{"compound": "Ta3N2", "space_group": "#162", "method": "r2SCAN meta-GGA", "volume [Å³ per atom]": 12.3}
{"compound": "BaMg2Sb2", "space_group": "#164", "method": "r²SCAN+rVV10", "volume [Å³ per atom]": 32.1, "measured": "volume = 31.92 Å³/atom (diffraction)"}
{"compound": "CuAl2O4", "space_group": "#12", "method": "r²SCAN+U+rVV10", "volume [Å³ per atom]": 10.9, "measured": "CuAl2O4 (Fd-3m): volume = 9.33 Å³/atom (diffraction)"}
{"compound": "FeNi5Ge2", "space_group": "#141", "method": "r2SCAN meta-GGA", "volume [Å³ per atom]": 11.3}